Calculated properties

1. OsHfSi (P-62m, #189), -2.4% uniaxial deformation along [11-20]: PBEsol energy relative to the unstrained cell 9.244 meV/atom, uniaxial stress, positive in tension -7.995 GPa
2. Zn7SSe6 (Imm2, #44): Stillinger-Weber (force field) volume 22 Å³ per atom
3. SnGeSi2O8 (Immm, #71): rigid-ion Morse (force field) (remark: without LO-TO splitting) highest zone-center phonon 1022 cm⁻¹
4. PbSO3 (P2_1/m, #11), +1% uniaxial deformation along [001]: PBEsol volume 15 Å³ per atom; vs measured: unstrained PbSO3 (P21/m): volume 14.77 Å³/atom (diffraction)
5. Cd3MnO4 (P4/mmm, #123): revPBE volume 13 Å³ per atom
6. AgLiF2 (P6_3/mmc, #194): SevenNet-0 (machine-learned potential) energy relative to the Cm structure -15.67 meV/atom
7. NiCoCu (I4mm, #107): SevenNet-l3i5 (machine-learned potential) (remark: without LO-TO splitting) highest zone-center phonon 322 cm⁻¹
8. ZnHgSeTe (R3m, #160): LDA volume 28 Å³ per atom
9. Ni8GeSi7 (Pm), +2% biaxial strain in the (100) plane: PBEsol longest distance from Ge to its first shell of neighbours 2.773 Å, strain normal to the (100) plane -2.064 %
10. Ge2TeSe (Pmc21): LDA electron effective mass 0.18 electron masses
11. MnCdAsCl (R3m, #160): PET-OMat-S (machine-learned potential) (remark: not the ground state) shear modulus (Hill average) 7.81 GPa, Young's modulus (Hill average) 21.68 GPa, elastic constant C11 46.73 GPa, elastic constant C12 32.03 GPa, elastic constant C13 22.45 GPa, elastic constant C33 45.50 GPa
12. Ti2Hf3N5 (R-3m, #166), biaxial ε∥ = -2.25%, (0001) plane: PET-OMAD-S (machine-learned potential) volume 10 Å³ per atom
13. hexagonal NiMnGe (P6_3/mmc, #194), -3% uniaxial deformation along [1-100]: PBE magnetic moment 1.0 μB per atom
14. Mn3Sr4Li2P6 (Cmcm, #63): PBE lattice constant a 4.255 Å, lattice constant b 18.83 Å, lattice constant c 15.88 Å
15. CuSnO2 (P4mm): rev-vdW-DF2 lattice constant a 3.849 Å, lattice constant c 4.191 Å, density 5.729 g/cm³, mean distance to the nearest neighbour 2.032 Å
16. NbZrHf2O8 (Amm2, #38), uniaxial strain ∥ [100]: +1.5%, transverse dimensions constant: PBEsol energy relative to the unstrained cell 2.786 meV/atom, uniaxial stress, positive in tension 5.876 GPa
17. NbAs2 (C2/m), +3% shear strain between [010] and [100]: LDA energy relative to the unstrained cell 4.270 meV/atom, shear stress 2.607 GPa
18. BAl5P6 (Cm, #8): GFN1-xTB (tight binding) shear modulus (Hill average) 38.40 GPa, Young's modulus (Hill average) 98.99 GPa, Poisson's ratio (Hill average) 0.289, Vickers hardness (empirical estimate) 5.799 GPa, longitudinal speed of sound in a polycrystal 7.481 km/s, transverse speed of sound in a polycrystal 4.076 km/s
19. InLiO2 (I4_1/amd, #141): PBEsol+D3(BJ) computed smallest direct gap 2.416 eV
20. CaF2-type NiSi2: PBEsol formation energy -0.4 eV per atom; vs measured: formation enthalpy -87.7 kJ/mol (thermochemical value of Oelsen and Samson-Himmelstjerna)
21. Al3In2NAs4 (Cm, #8): MACE-MPA-0 (machine-learned potential) bulk modulus 74 GPa
22. InYF6 (P4/mmm, #123), biaxial ε∥ = +0.75%, (110) plane: r2SCAN+SOC electron effective mass 0.59 electron masses
23. Pb2TaScGe2 (C2, #5), biaxial ε∥ = +4.5%, (100) plane: CHGNet 0.3.0 (machine-learned potential) volume 23 Å³ per atom
24. BiAgSe2 (P4/mmm, #123): PW91 volume 25 Å³ per atom; vs measured: BiAgSe2 (R-3m): volume 24.77 Å³/atom (diffraction)